DFT results

According to r²SCAN, ScTaMo<sub>4</sub> in F-43m, No. 216 has an electron-phonon coupling constant λ of 0.294 and an electron mean free path λ (300 K) of 10.77 nm.

At the r²SCAN level, KLaS2 in R-3m shows an a-axis length of 4.291 Å, a cell length c of 21.95 Å, a calculated density of 3.445 g/cm^3, an average nearest-neighbor distance ⟨d<sub>NN</sub>⟩ of 3.002 Å, a smallest first-neighbour distance of sulfur of 2.916 Å and a longest center-to-vertex distance in the S coordination polyhedron of 3.261 Å. When KLaS2 (R-3m) is measured, a = 4.265 Å (X-ray diffraction).

According to PBEsol, CaZn<sub>3</sub>O<sub>4</sub> in Pm-3m, No. 221 (remark: doubtful: the cell and its end members may not have kept one structure) has an energy relative to the composition-weighted average of CaO and ZnO in their Fm-3m forms of 81.08 meV/atom.

According to PBEsol, ordered Zr<sub>0.5</sub>Ti<sub>0.5</sub>W<sub>2</sub> in F-43m, No. 216 has an electrical resistivity at 300 K of 12.4 micro-ohm cm.

At the optB88-vdW level, SnS<sub>2</sub> in R-3m, No. 166 shows a calculated minimum direct band gap of 0.989 eV. In experiments on SnS2 (P-3m1), the smallest direct gap is 2.88 eV (optical measurement).

According to LDA, BaBeSbH in P3m1, No. 156 has an average electron effective mass of 0.86 mₑ.

At the PBEsol level, CrGe in P2<sub>1</sub>3, No. 198 (ε<sub>biax</sub> = +1% in the (001) plane) shows a near-Fermi-level density of states (DOS, window half-width ≈ 0.2 eV) of 0.961 states/eV per atom, a spin polarization around the Fermi energy of 32.36 %, a largest on-site spin moment of 0.797 Bohr magnetons, an elastic strain energy of 2.692 meV/atom and an average in-plane stress (tensile positive) of 3.237 GPa.

According to HSE12s, Ge<sub>2</sub>MnSe<sub>4</sub> in R-3m, No. 166 (under 3 GPa) has a largest on-site spin moment of 4.380 Bohr magnetons.

At the r2SCAN+D3(BJ)-ATM level, Hg<sub>2</sub>OS in Cm, No. 8 shows a formation energy per atom of -0.24 eV/atom.

At the r2SCAN+D3(BJ) level, ZnSiN<sub>2</sub> in R3m, No. 160 (ε<sub>biax</sub> = -1% in the (10-10) plane) shows a cell length c of 15.34 Å, a calculated density of 4.930 g/cm^3, an average nearest-neighbor distance ⟨d<sub>NN</sub>⟩ of 1.763 Å, a smallest first-neighbour distance of silicon of 1.636 Å, a longest center-to-vertex distance in the Si coordination polyhedron of 1.636 Å and a strain along the (10-10) plane normal of 0.717 %.

According to HSE06, NbVMo<sub>2</sub> in P4/mmm, No. 123 has a near-Fermi-level density of states (DOS, window half-width ≈ 0.2 eV) of 0.574 states/eV per atom, an average electron speed at the Fermi level of 7.212 10⁵ m/s, a shear modulus (VRH average) of 63.03 GPa, a Young's modulus (Voigt–Reuss–Hill average) of 173.9 GPa, an elastic modulus C<sub>11</sub> of 323.4 GPa and an elastic modulus C<sub>12</sub> of 240.4 GPa.

According to r2SCAN+rVV10, Cd<sub>7</sub>S<sub>2</sub>Te<sub>5</sub> in R3m, No. 160 has a formation energy per atom of -0.57 eV/atom.

At the HSE06 level, K<sub>2</sub>HfTaO<sub>6</sub> in Fm-3m, No. 225 shows a Poisson's ratio ν<sub>H</sub> in the Hill approximation of 0.255, a polycrystalline longitudinal sound velocity of 6.905 km/s, a shear sound speed (polycrystalline) of 3.963 km/s and a Debye temperature derived from elastic moduli of 550.5 K.

According to PET-MAD-S 1.6+D3(BJ) (machine-learned potential), NaCl2F in P4/mmm has a softest optical mode frequency at q = 0 (negative if unstable) of 62.94 cm-1.

At the r²SCAN level, Cs<sub>2</sub>Ac<sub>2</sub>Se<sub>3</sub>S in Pm, No. 6 shows a calculated density of 5.389 g/cm^3, an average nearest-neighbor distance ⟨d<sub>NN</sub>⟩ of 3.224 Å, an a-axis length of 7.950 Å, a length of lattice vector b of 4.590 Å, a cell length c of 8.760 Å and a β (conventional cell) of 107.6 °.

At the HSE06 level, Ag2ZnSiTe4 in I-42m shows a calculated minimum direct band gap of 0.922 eV.

At the HSE06 level, cubic perovskite SrSiO<sub>3</sub> shows a calculated density of 5.595 g/cm^3, an average nearest-neighbor distance ⟨d<sub>NN</sub>⟩ of 1.976 Å, an a-axis length of 3.649 Å and an average distance from the Si site to its 3 nearest neighbors of 1.824 Å. Measurements on SrSiO3 (hexagonal SrSiO3) find a density of 3.65 g/cm³ (single crystal).

At the HSEsol level, Zr2AlC in R-3m (on the lattice of Zr2GaC) shows a near-Fermi-level density of states (DOS, window half-width ≈ 0.2 eV) of 0.277 states/eV per atom and an average electron speed at the Fermi level of 6.037 10⁵ m/s.

At the B1WC level, KLiSO<sub>4</sub> in F-43m, No. 216 shows a calculated bandgap of 6.59 eV.

At the optB86b-vdW+U level, GdYMn<sub>2</sub>Fe<sub>2</sub>Si<sub>4</sub> in C222, No. 21 shows a total magnetic moment per atom of 1.25 μ_B/atom.

At the HSE06 level, Sr<sub>2</sub>ZnAsSb in P2<sub>1</sub>/m, No. 11 shows a calculated bandgap of 1.01 eV.

At the HSE06 level, Be<sub>2</sub>Sn<sub>2</sub>PAs<sub>3</sub> in C2, No. 5 (ε<sub>biax</sub> = -1.5% in the (001) plane) shows a volume of 21.0 Å3/atom.

According to r2SCAN+D3(BJ), Hf<sub>3</sub>SeS<sub>5</sub> in R3, No. 146 has a softest optical mode frequency at q = 0 (negative if unstable) of 57.55 cm-1.

At the r²SCAN level, LaAuSn in P6<sub>3</sub>mc, No. 186 (ε<sub>biax</sub> = -2% in the (0001) plane) shows an a-axis length of 4.665 Å, a cell length c of 8.348 Å, a calculated density of 9.594 g/cm^3, an average nearest-neighbor distance ⟨d<sub>NN</sub>⟩ of 2.901 Å, a smallest first-neighbour distance of tin of 2.736 Å and a longest center-to-vertex distance in the Sn coordination polyhedron of 2.736 Å. In experiments on unstrained LaAuSn (LiGaGe-type hexagonal, P63mc), a = 4.738, c = 7.863 Å (single crystal, 296 K, single-crystal XRD).

At the HSE06 level, BaZnAl<sub>3</sub> in I4mm, No. 107 shows a volume of 22.8 Å3/atom.

At the HSE06 level, MgCuSe2 in Cm shows a volume of 23.3 Å3/atom.

At the PET-MAD-S 1.6 (machine-learned potential) level, Mg2YZn3 in P4/mmm shows a formation energy per atom of -0.22 eV/atom.

At the rVV10 level, 1T-ZrTe2 in P-3m1 (+4.5% uniaxial strain along [1-100], other dimensions held) (remark: without LO-TO splitting) shows a highest optical phonon frequency at Γ of 193 cm-1.

At the PBEsol level, γ-Si<sub>3</sub>N<sub>4</sub> shows a volume of 8.3 Å3/atom. In experiments on Si3N4 (P63/m), the volume is 10.39 Å³/atom (150 K, diffraction).

At the HSE06 level, LuPtP in Amm2, No. 38 shows a near-Fermi-level density of states (DOS, window half-width ≈ 0.4 eV) of 0.286 states/eV per atom.

At the r²SCAN level, Mg<sub>2</sub>Zn<sub>3</sub>SSe<sub>4</sub> in R3m, No. 160 (ε<sub>biax</sub> = -1.6% in the (10-10) plane) shows an elastic strain energy of 3.933 meV/atom and an average in-plane stress (tensile positive) of -1.697 GPa.

According to r²SCAN, Mn3HgSe2Te2 in P3m1 (remark: not the ground state) has a calculated density of 5.441 g/cm^3, an average nearest-neighbor distance ⟨d<sub>NN</sub>⟩ of 2.640 Å, an a-axis length of 4.389 Å, a cell length c of 14.24 Å and an average distance from the Mn site to its 4 nearest neighbors of 2.664 Å.